Simulation summary

We ran CHGNet 0.3.0 (machine-learned potential) on chalcopyrite silver gallium diselenide in I-42d and found that its mean atomic volume is 25.8 Å3/atom. In the lab, AgGaSe2 (I-42d) shows a volume of 24.26 Å³/atom (diffraction).
We ran DFT (PBEsol) on MnFePt6 in P4/mmm and found that its net magnetization is 1.10 μ_B/atom.
We ran optB88-vdW on Ni2PdSn in Fm-3m and found that its E_form is -0.15 eV atom⁻¹.
When monoclinic Ti3V3C2N4 in C2/m (biaxial ε_∥ = +2.4%, (001) plane) is calculated with PET-OMat-S (machine-learned potential), the strain energy E_s is 16.60 meV/atom and the average in-plane stress (σ_xx + σ_yy)/2 (tensile > 0) is 11.20 GPa.
When rock salt tin(II) selenide in Fm-3m is calculated with DFT (PBEsol), the VRH shear modulus G is 26.91 GPa, the polycrystalline Young's modulus (Hill) is 69.33 GPa, the c11 is 144.1 GPa, the c12 is 9.84 GPa, the c44 is 12.99 GPa and the isotropic Poisson ratio (VRH) is 0.288. In the lab, SnSe (Pnma) shows a shear modulus of 9.7 GPa (ultrasonic pulse echo), a Young's modulus of 26.4 GPa (ultrasonic pulse echo) and a Poisson's ratio of 0.37 (ultrasonic pulse echo).
We ran DFT (PBEsol) on GeSi3O8 in C2/m and found that its speed of sound (shear waves, polycrystal) is 6.240 km s⁻¹ and its Debye temperature (elastic) is 1019 K.
When cubic intermetallic CoPtAl in F-43m is calculated with EAM (force field) (remark: without LO-TO splitting), the top zone-centre optical mode is 269 cm^-1.
When monoclinic ordered Ga0.8Al0.2N in Cm is calculated with PET-OMat-S+D3(BJ) (machine-learned potential), the VRH shear modulus G is 111.5 GPa and the polycrystalline Young's modulus (Hill) is 277.5 GPa.
When hexagonal intermetallic NaZn3Al in P6/mmm is calculated with PET-MAD-S 1.6 (machine-learned potential), the VRH shear modulus G is 18.50 GPa, the polycrystalline Young's modulus (Hill) is 50.08 GPa, the c11 is 81.92 GPa, the c12 is 32.85 GPa, the c13 is 41.89 GPa and the c33 is 131.1 GPa.
When orthorhombic intermetallic PtCu2Al in Cmmm is calculated with EAM (force field) (remark: doubtful: it relaxed to a cell whose proportions differ from the given one's by over 8%), the VRH shear modulus G is 37.86 GPa, the polycrystalline Young's modulus (Hill) is 103.3 GPa, the isotropic Poisson ratio (VRH) is 0.365, the speed of sound (longitudinal, polycrystalline) is 4.025 km s⁻¹, the speed of sound (shear waves, polycrystal) is 1.858 km s⁻¹ and the Debye temperature (elastic) is 263.5 K.
We ran PBE+D3(BJ) on K3SbAs2Cl2 in Fmm2 (at 3 GPa) (remark: doubtful) and found that its mean density of states in a window of roughly ±0.2 eV centred on E_F is 0.180 states/eV per atom.
When MgBi2TiO6 in R-3 (-1.5% biaxial strain in the (0001) plane) is calculated with vdW-DF, the mean atomic volume is 12.8 Å3/atom.
We ran DFT (PBEsol) on double hexagonal close-packed iron (remark: doubtful) and found that its density is 9.275 g/cm³, its average nearest-neighbor distance ⟨d_NN⟩ is 2.406 Å, its cell parameter a is 2.430 Å, its lattice constant c is 7.820 Å and its average distance from the Fe site to its 12 nearest neighbors is 2.418 Å. When Fe (α (bcc), Im-3m) is measured, the density is 7.88 g/cm³ (293 K).
We ran DFT-LDA on cubic palladium silicide in Fm-3m and found that its mean atomic volume is 14.8 Å3/atom. Measurements on Pd2Si (P-62m) find a volume of 13.94 Å³/atom (diffraction).
When trigonal Ni2PCl in P3m1 is calculated with DFT (PBEsol), the E_form is -0.18 eV atom⁻¹.
We ran DFT (r2SCAN) on orthorhombic intermetallic Pt2AgZn in Pmmm ((100) biaxial strain, ε_∥ = +2%, ε_⊥ = 0) and found that its mean density of states in a window of roughly ±0.2 eV centred on E_F is 0.334 states/eV per atom, its average band velocity magnitude at E_F is 8.253 10⁵ m/s, its strain energy E_s is 13.36 meV/atom and its average in-plane stress (σ_xx + σ_yy)/2 (tensile > 0) is 6.609 GPa.